formula & symmetry & system & theory & volume [Å³/atom] & lab value \\
\hline
cubic RhCdH3 & Pm-3m & - & DFT (r2SCAN) & 8.9 & - \\
orthorhombic Na2SiN2 & Ibam & - & DFT (r2SCAN) & 12.4 & - \\
Cu6SnWS8 & F-43m & - & DFT (r2SCAN) & 19.7 & - \\
hexagonal KCa3N & P63/mmc & - & r2SCAN+rVV10 & 36.6 & - \\
LiLuO2 & Pnma & - & DFT (r2SCAN) & 11.7 & - \\
cubic LiLu2Ir & Fm-3m & - & DFT (r2SCAN) & 19.3 & - \\
trigonal YPt2Te6 & P-3m1 & - & rev-vdW-DF2 & 27.4 & - \\
trigonal KB4N4Cl & P3m1 & - & DFT (r2SCAN) & 15.6 & - \\
rhombohedral Ag3IrNb2S6 & R-3m & - & r2SCAN+rVV10 & 19.1 & - \\
triclinic K4Ge2SiTe6 & P1 & - & DFT (PBEsol) & 34.2 & - \\
hexagonal AcI & P63/mmc & - & r2SCAN+rVV10 & 36.9 & - \\
SrPo2Te2 & P4/nmm & no spin & DFT (r2SCAN) & 36.8 & - \\
monoclinic Bi2I5Cl & Cm & - & r2SCAN+rVV10 & 41.9 & - \\
tetragonal LiZnAs & P4/nmm & - & DFT (r2SCAN) & 17.4 & - \\
monoclinic NO2Cl & P21 & - & optB86b-vdW & 18.1 & - \\
rhombohedral SnAsTe & R-3m & - & rVV10 & 32.2 & - \\
tetragonal SrPt2B2 & I4/mmm & - & DFT (r2SCAN) & 16.2 & - \\
Tl3VO4 & Imm2 & - & DFT (r2SCAN) & 19.7 & - \\
triclinic Rb2InCrI6 & P-1 & - & DFT (r2SCAN) & 41.6 & - \\
LaThPbSb & R3m & - & DFT (r2SCAN) & 34.6 & - \\
orthorhombic LiHCl2 & Fdd2 & - & DFT (r2SCAN) & 19.9 & - \\
monoclinic SnNb5Se8 & C2/m & - & DFT (r2SCAN) & 21.0 & - \\
rhombohedral BaAlH4Br & R3m & - & DFT (r2SCAN) & 19.9 & - \\
K2IrTlH6 & Fm-3m & - & r2SCAN+rVV10 & 13.7 & - \\
rhombohedral Nd4Ti3O12 & R-3 & - & DFT (r2SCAN) & 11.9 & - \\
NaAuF4 & I41/a & - & DFT (r2SCAN) & 14.2 & NaAuF4 (I4/mcm): volume 13.90 Å³/atom (diffraction) \\
tetragonal Cs2AgSbTe4 & I-42m & - & r2SCAN+rVV10 & 38.3 & - \\
MoPtAl & F-43m & - & DFT (r2SCAN) & 17.7 & - \\
monoclinic Mg2SbN3 & C2/c & - & DFT (r2SCAN) & 10.6 & - \\
monoclinic GeBrF5 & C2/c & - & r2SCAN+rVV10 & 16.0 & - \\
CsCl-type YZn & - & - & DFT (r2SCAN) & 22.7 & volume 22.90 Å³/atom (diffraction) \\
hexagonal Ca3Ga2Si4 & P-62m & - & DFT (r2SCAN) & 21.0 & - \\